Ba3CaNb2O9 (P-3m1): calculated and measured properties

Highest zone-center phonon (calculated without LO-TO splitting): calculated: r2SCAN 818 cm⁻¹; r²SCANh 833 cm⁻¹ | expt.: 820.5 cm⁻¹ (powder, 295 K, Raman)
Static dielectric constant: calculated: r²SCANh 71; r2SCAN 80.2 | expt.: 43 (powder, microwave dielectric measurement)